First-principles data

Within SG4, RhRu6 [No. 12] is found to have an average volume per atom of 13.4 Å3/atom.
LiO [No. 187] was studied in DFT-PBEsol, where its average volume per atom equals 8.2 Å3/atom. In the lab, LiO (P63/mmc) shows a volume of 8.37 Å³/atom (diffraction).